Simulation summary

| formula | symmetry | theory | remark | volume [Å³ per atom] | lab value |
|---|---|---|---|---|---|
| A15 Ta3Au | #223 | EAM (force field) | - | 18.9 | volume = 17.78 Å³/atom (diffraction) |
| InAlO3 | #155 | GGA-PBEsol | - | 10.6 | - |
| VCoCuAl | #99 | SevenNet-l3i5 (machine-learned potential) | doubtful: it relaxed to a cell whose proportions differ from the given one's by over 8% | 12.7 | - |
| NaCu3TiSe4 | P-43m | MACE-MPA-0 (machine-learned potential) | - | 23.1 | - |
| rutile CrO2 | P42/mnm | GGA-PBEsol | - | 9.3 | volume = 9.50 Å³/atom (diffraction) |
| L10 AgPd | - | GGA-PBE | - | 16.6 | - |
| ZrTiO4 | #11 | GGA-PBEsol | - | 11.3 | - |
| Au2PbP2 | #63 | GGA-PBE | - | 21.8 | volume = 20.64 Å³/atom (diffraction) |